When rhombohedral Ge2 Si7 Sn5 (R3m, #160) (-1.6% biaxial strain in the (10-10) plane) is calculated with r²SCAN, the unit-cell parameter c is 70.21 angstrom, the density is 4.455 g/cm^3, the average nearest-neighbor distance is 2.458 angstrom, the minimum distance from Sn to its nearest neighbors is 2.549 angstrom, the maximum first-shell bond length around tin is 2.789 angstrom and the ε$_⊥$ (normal to the (10-10) plane) is 1.043 %. When trigonal Hg4 S3 Te3 Zn2 (P3m1, #156) is calculated with GGA-PBEsol (remark: doubtful), the unit-cell parameter c is 20.94 angstrom. When tetragonal Al2 P1 Sb1 (I-42d, #122) (-0.8% uniaxial strain along [100]) is calculated with HSE, the unit-cell parameter c is 11.58 angstrom, the density is 3.519 g/cm^3, the average nearest-neighbor distance is 2.454 angstrom, the minimum distance from P to its nearest neighbors is 2.389 angstrom, the maximum first-shell bond length around phosphorus is 2.391 angstrom and the average transverse strain is 0.262 %. When Ba2YFe3O8 (P4/mmm) (-2.25% biaxial strain in the (100) plane) is calculated with r²SCAN, the unit-cell parameter c is 11.65 angstrom, the density is 6.145 g/cm^3, the average nearest-neighbor distance is 2.075 angstrom, the minimum distance from O to its nearest neighbors is 1.835 angstrom, the maximum first-shell bond length around oxygen is 2.138 angstrom and the ε$_⊥$ (normal to the (100) plane) is 2.201 %. Experiment gives unstrained Ba2YFe3O8 (P4/mmm) a = 3.917, c = 11.825 Å (295 K, neutron powder diffraction). We ran GGA-PBEsol on tetragonal As2 V3 (P4/m, #83) (-1.5% biaxial strain in the (110) plane) and found that its unit-cell parameter c is 3.201 angstrom, its density is 7.260 g/cm^3, its average nearest-neighbor distance is 2.436 angstrom, its minimum distance from As to its nearest neighbors is 2.383 angstrom, its maximum first-shell bond length around arsenic is 2.706 angstrom and its ε$_⊥$ (normal to the (110) plane) is 1.149 %. When unstrained As2 V3 (P4/m) is measured, a = 9.413, c = 3.336 Å (single crystal, X-ray diffraction). When tetragonal Ga1 Ni5 P1 (P4/mmm, #123) (+1% biaxial strain in the (100) plane) is calculated with r²SCAN, the unit-cell parameter c is 6.222 angstrom, the density is 8.226 g/cm^3, the average nearest-neighbor distance is 2.304 angstrom, the minimum distance from Ni to its nearest neighbors is 2.208 angstrom, the maximum first-shell bond length around nickel is 2.549 angstrom and the ε$_⊥$ (normal to the (100) plane) is -0.971 %. When tetragonal C2 Ge7 Sn1 (I-4m2, #119) (+1.5% uniaxial strain along [100]) is calculated with r²SCAN, the unit-cell parameter c is 27.44 angstrom, the density is 5.619 g/cm^3, the average nearest-neighbor distance is 2.259 angstrom, the minimum distance from Ge to its nearest neighbors is 2.126 angstrom, the maximum first-shell bond length around germanium is 2.401 angstrom and the average transverse strain is -0.510 %. We ran r²SCAN on IrWO4 (I41md) (+0.8% uniaxial strain along [100]) and found that its unit-cell parameter c is 6.284 angstrom, its density is 10.83 g/cm^3, its average nearest-neighbor distance is 1.966 angstrom, its minimum distance from Ir to its nearest neighbors is 2.021 angstrom, its maximum first-shell bond length around iridium is 2.078 angstrom and its average transverse strain is -0.158 %. We ran GGA-PBEsol on tetragonal germanium(IV) oxide (+0.5% uniaxial strain along [100]) and found that its unit-cell parameter c is 2.885 angstrom, its density is 6.134 g/cm^3, its average nearest-neighbor distance is 1.885 angstrom, its minimum distance from O to its nearest neighbors is 1.885 angstrom, its maximum first-shell bond length around oxygen is 1.920 angstrom and its average transverse strain is -0.163 %. When unstrained GeO2 (argutite (tetragonal), P42/mnm) is measured, a = 4.395, c = 2.852 Å. When unstrained GeO2 (rutile, P42/mnm) is measured, the density is 6.2777 g/cm³ (298 K, X-ray density). We ran HSE on trigonal Ba1 I1 O6 Rh1 (P312, #149) (at 15 GPa) and found that its unit-cell parameter c is 5.376 angstrom, its density is 6.363 g/cm^3, its minimum distance from Ba to its nearest neighbors is 2.511 angstrom, its maximum first-shell bond length around barium is 2.511 angstrom and its ΔV/V$_0$ is -11.07 %. When trirutile zinc tantalate (+1% biaxial strain in the (100) plane) is calculated with r²SCAN, the unit-cell parameter c is 9.301 angstrom, the density is 8.315 g/cm^3, the average nearest-neighbor distance is 2.001 angstrom, the minimum distance from O to its nearest neighbors is 1.985 angstrom, the maximum first-shell bond length around oxygen is 2.147 angstrom and the ε$_⊥$ (normal to the (100) plane) is -1.222 %. We ran HSE on rhombohedral Mg1 Pb4 S5 (R-3m, #166) (-1% uniaxial strain along [11-20]) and found that its unit-cell parameter c is 51.07 angstrom, its density is 6.850 g/cm^3, its average nearest-neighbor distance is 2.875 angstrom, its minimum distance from Mg to its nearest neighbors is 2.706 angstrom, its maximum first-shell bond length around magnesium is 2.749 angstrom and its average transverse strain is 0.323 %. We ran r²SCAN on tetragonal C4 Nb4 Ti1 (I4/m, #87) (+2% uniaxial strain along [110]) and found that its unit-cell parameter c is 4.464 angstrom, its density is 6.943 g/cm^3, its average nearest-neighbor distance is 2.100 angstrom, its minimum distance from C to its nearest neighbors is 2.081 angstrom, its maximum first-shell bond length around carbon is 2.366 angstrom and its average transverse strain is -0.373 %. When tetragonal Ni2 Si2 Zr1 (I4/mmm, #139) (+2% biaxial strain in the (100) plane) is calculated with r²SCAN, the unit-cell parameter c is 9.834 angstrom, the density is 6.346 g/cm^3, the average nearest-neighbor distance is 2.392 angstrom, the minimum distance from Si to its nearest neighbors is 2.264 angstrom, the maximum first-shell bond length around silicon is 2.358 angstrom and the ε$_⊥$ (normal to the (100) plane) is -1.798 %. In experiments on unstrained Ni2 Si2 Zr1 (I4/mmm), a = 3.75, c = 9.68 Å (diffraction). We ran GGA-PBEsol on rhombohedral Pb1 S1 Se1 Zn1 (R3m, #160) (remark: doubtful) and found that its unit-cell parameter c is 20.10 angstrom. When PuRh2Si2 (I4/mmm) (+3% biaxial strain in the (100) plane) is calculated with GGA-PBEsol (remark: not the ground state), the unit-cell parameter c is 10.37 angstrom, the density is 10.16 g/cm^3, the average nearest-neighbor distance is 2.513 angstrom, the minimum distance from Si to its nearest neighbors is 2.367 angstrom, the maximum first-shell bond length around silicon is 2.536 angstrom and the ε$_⊥$ (normal to the (100) plane) is -2.690 %. When tetragonal Co1 Ni3 Si4 Y2 (P-4m2, #115) (+1% biaxial strain in the (100) plane) is calculated with GGA-PBEsol, the unit-cell parameter c is 9.597 angstrom, the density is 6.000 g/cm^3, the average nearest-neighbor distance is 2.433 angstrom, the minimum distance from Y to its nearest neighbors is 2.983 angstrom, the maximum first-shell bond length around yttrium is 3.120 angstrom and the ε$_⊥$ (normal to the (100) plane) is -0.701 %. We ran HSE on rutile SnO2 (P42/mnm) (-1.5% biaxial strain in the (100) plane) and found that its unit-cell parameter c is 3.145 angstrom, its density is 6.998 g/cm^3, its average nearest-neighbor distance is 2.048 angstrom, its minimum distance from O to its nearest neighbors is 2.048 angstrom, its maximum first-shell bond length around oxygen is 2.062 angstrom and its ε$_⊥$ (normal to the (100) plane) is 1.919 %. Experiment gives unstrained SnO2 (rutile, P42/mnm) a = 4.738, c = 3.188 Å (299 K, X-ray diffraction). Experiment gives unstrained SnO2 (tetragonal, P42/mnm) a density of 7 g/cm³. We ran r²SCAN on tetragonal Ir1 Si2 Ti1 Y2 (P-4m2, #115) (remark: doubtful) and found that its unit-cell parameter c is 7.309 angstrom. When tetragonal Os1 Sn2 (I4/mcm, #140) (-1.5% uniaxial strain along [100]) is calculated with r²SCAN, the unit-cell parameter c is 5.786 angstrom, the density is 12.04 g/cm^3, the average nearest-neighbor distance is 2.794 angstrom, the minimum distance from Os to its nearest neighbors is 2.794 angstrom, the maximum first-shell bond length around osmium is 2.894 angstrom and the average transverse strain is 0.414 %. We ran r²SCAN on tetragonal Al1 Ni4 Zr5 (P4/m, #83) (-1.6% uniaxial strain along [110]) and found that its unit-cell parameter c is 3.337 angstrom, its density is 7.048 g/cm^3, its average nearest-neighbor distance is 2.639 angstrom, its minimum distance from Ni to its nearest neighbors is 2.544 angstrom, its maximum first-shell bond length around nickel is 2.851 angstrom and its average transverse strain is 0.581 %. When trigonal strontium dichloride (SrCl$_2$) (P-3m1, #164) is calculated with HSE06+D3 (remark: doubtful: two programs disagree under rev-vdW-DF2), the unit-cell parameter c is 5.794 angstrom. When monoclinic As1 Cd1 Cu1 La1 P1 (Cm, #8) is calculated with GGA-PBEsol (remark: doubtful), the unit-cell parameter c is 7.013 angstrom and the average distance from the Cd site to its first coordination shell is 2.691 angstrom. When rhombohedral magnesium aluminium oxide (MgAl$_2$O$_4$) (R3m, #160) (-1.2% uniaxial strain along [11-20]) is calculated with HSE, the unit-cell parameter c is 56.07 angstrom, the density is 3.610 g/cm^3, the average nearest-neighbor distance is 1.893 angstrom, the minimum distance from Al to its nearest neighbors is 1.804 angstrom, the maximum first-shell bond length around aluminum is 2.049 angstrom and the average transverse strain is 0.312 %. Experimentally, unstrained MgAl2O4 (spinel) has a density of 3.6 g/cm³ (polycrystal, true density of electrofused product, pores excluded). When tetragonal Ba1 Ca2 N1 P1 (P4/mmm, #123) (at 3 GPa) is calculated with r²SCAN (remark: doubtful), the unit-cell parameter c is 5.237 angstrom. When tetragonal Cu1 Mg1 Se4 Zn2 (I-42m, #121) (+2% uniaxial strain along [100]) is calculated with r²SCAN, the unit-cell parameter c is 11.48 angstrom, the density is 4.813 g/cm^3, the average nearest-neighbor distance is 2.433 angstrom, the minimum distance from Cu to its nearest neighbors is 2.399 angstrom, the maximum first-shell bond length around copper is 2.399 angstrom and the average transverse strain is -0.865 %. When hcp nickel (-1% biaxial strain in the (10-10) plane) is calculated with GGA-PBEsol, the unit-cell parameter c is 3.980 angstrom, the density is 9.481 g/cm^3, the average nearest-neighbor distance is 2.419 angstrom, the minimum distance from Ni to its nearest neighbors is 2.419 angstrom, the maximum first-shell bond length around nickel is 2.454 angstrom and the ε$_⊥$ (normal to the (10-10) plane) is 0.918 %. In the lab, unstrained Ni (phase not stated) shows a density of 8950 kg/m³ (100 K). In the lab, unstrained Ni (α, hcp, P63/mmc) shows a = 2.5, c = 4.09 Å. We ran r²SCAN on orthorhombic Pt4 Ti1 Zr3 (Pmmm, #47) (remark: doubtful) and found that its unit-cell parameter c is 9.598 angstrom. When tetragonal cadmium orthogermanate (Cd$_2$GeO$_4$) (I4/mmm, #139) is calculated with r²SCAN (remark: doubtful: two programs disagree under PBEsol), the unit-cell parameter c is 11.69 angstrom. When C40 NbSi2 (P6222) (+1.5% biaxial strain in the (10-10) plane) is calculated with r²SCAN, the unit-cell parameter c is 6.674 angstrom, the density is 5.539 g/cm^3, the average nearest-neighbor distance is 2.605 angstrom, the minimum distance from Nb to its nearest neighbors is 2.638 angstrom, the maximum first-shell bond length around niobium is 2.863 angstrom and the ε$_⊥$ (normal to the (10-10) plane) is -0.547 %. When unstrained NbSi2 (CrSi2 type, P6222) is measured, a = 4.78, c = 6.57 Å. When unstrained NbSi2 (P6222) is measured, the density is 5.45 g/cm³ (pycnometric, pycnometry). When rhombohedral Fe4 Ga3 Zn1 (R-3m, #166) (-0.8% uniaxial strain along [1-100]) is calculated with GGA-PBEsol, the unit-cell parameter c is 19.82 angstrom, the density is 8.884 g/cm^3, the average nearest-neighbor distance is 2.461 angstrom, the minimum distance from Ga to its nearest neighbors is 2.460 angstrom, the maximum first-shell bond length around gallium is 2.489 angstrom and the average transverse strain is 0.267 %. We ran r²SCAN on tetragonal Ba3 In2 O6 (I4/mmm, #139) (+0.75% uniaxial strain along [100]) and found that its unit-cell parameter c is 21.64 angstrom, its density is 6.382 g/cm^3, its average nearest-neighbor distance is 2.255 angstrom, its minimum distance from Ba to its nearest neighbors is 2.559 angstrom, its maximum first-shell bond length around barium is 2.787 angstrom and its average transverse strain is -0.297 %. As measured, unstrained Ba3 In2 O6 (I4/mmm) has a = 4.187, c = 21.704 Å (diffraction).